Calculated properties

Compound & Symmetry & Theory & Computed band gap [eV] & expt. \\
\hline
tin monoselenide & R-3m, #166 & HSE06 & 0.6 & SnSe (orthorhombic layered (GeS type), Pnma): band gap = 0.8 eV (single crystal, 300 K, optical reflectance) \\
K$_{2}$SnSi$_{3}$O$_{9}$·H$_{2}$O & P2$_{1}$2$_{1}$2$_{1}$, #19 & HSE06 & 6.0 & - \\
Cs2(NO3)(N3) & R3m & HSE06 & 4.3 & - \\
MgO$_{6}$PbSi$_{2}$ & C2/c, #15 & DD-RSH-CAM with spin-orbit coupling & 6.2 & - \\
Cs$_{4}$Ga$_{3}$Sb$_{13}$Zn$_{7}$ & R3c, #161 & HSE06 & 0.4 & - \\
nitrogen(III) fluoride & Fd-3, #203 & HSE06 & 9.0 & - \\
Cu2NiV2O8 & P21/c & HSE06 & 3.3 & - \\
Na2GeS3 & Cmc21 & G0W0 with spin-orbit coupling & 4.5 & - \\
RbB2PO6 & Pna21 & HSE06 & 7.2 & - \\
PbGe2O6 & P-31m & r2SCAN+rVV10 & 0.7 & - \\
NaMnTe2 & P-3m1 & r2SCAN & 0.0 & - \\
FNW & P6$_{3}$mc, #186 & r2SCAN+rVV10 & 0.0 & - \\
AlBNP & R3m, #160 & HSE06 & 1.6 & - \\
CoGaIr$_{2}$ & Fm-3m, #225 & r2SCAN & 0.0 & - \\
AgIn$_{2}$NaSe$_{4}$ & R3m, #160 & HSE06 & 1.0 & - \\
BaC$_{4}$N$_{4}$Pt & P4/mcc, #124 & HSE06 & 3.5 & - \\